First-principles data

[DFT (PBE)] Al2C2Fe3Mo3 (P-4m2), P = 2 GPa: magnetization M = 0.50 μ_B/atom
[DFT (PBE)] Hf3La4O12 (R-3): cell volume per atom = 13.8 Å³/atom
[DFT (PBEsol)] AsMn (P63/mmc), starting from the wurtzite structure (remark: not the ground state): enthalpy of formation = 0.13 eV/atom; vs experiment: formation enthalpy -57.3 kJ/mol (kaneite, single crystal, 298.15 K)
[DFT (PBE)] BiBrHg2 (R-3m) (remark: without LO-TO splitting): highest Γ-point phonon frequency = 74 cm⁻¹
[SCAN] HfMoSe8V2 (Cmmm): N(E) within ~0.4 eV of E_F = 0.480 states/eV per atom, spin polarisation of the electronic states near the Fermi level = 73.02 %, largest local spin magnetic moment μ_spin = 1.750 Bohr magnetons
[optB88-vdW] Co2Cu2Al (Imm2), -0.5% uniaxial strain along [100]: N(E) within ~0.2 eV of E_F = 0.663 states/eV per atom, spin polarisation of the electronic states near the Fermi level = -36.84 %, largest local spin magnetic moment μ_spin = 1.410 Bohr magnetons
[DFT (PBE)] BiBrCu2 (P-6m2): crystallographic density D_x = 8.104 g/cc, average distance from each atom to its closest neighbor = 2.780 Å, a-axis lattice constant = 3.684 Å, cell parameter along the c axis = 7.250 Å, mean distance d_avg of the 7 nearest atoms from the Cu site = 2.900 Å
[DFT (r2SCAN)] ordered MoS1.5Se0.5 (P3m1), -1% [1-100] uniaxial strain: calculated minimum vertical band gap = 1.479 eV
[r2SCAN+rVV10] wurtzite AlAs (P63mc): cell volume per atom = 22.7 Å³/atom; vs experiment: AlAs (F-43m): volume 22.67 Å³/atom (diffraction)
[DFT (LDA)] MgCo6Ge6 (P6/mmm): N(E) within ~0.4 eV of E_F = 0.638 states/eV per atom
[MACE-MPA-0 (machine-learned potential)] AuInO2 (P3m1) (remark: without LO-TO splitting): highest Γ-point phonon frequency = 344 cm⁻¹
[PET-OMat-S (machine-learned potential)] SmRh2InBi (I4mm): lowest zone-center optical phonon frequency (negative if imaginary) = 42.90 cm⁻¹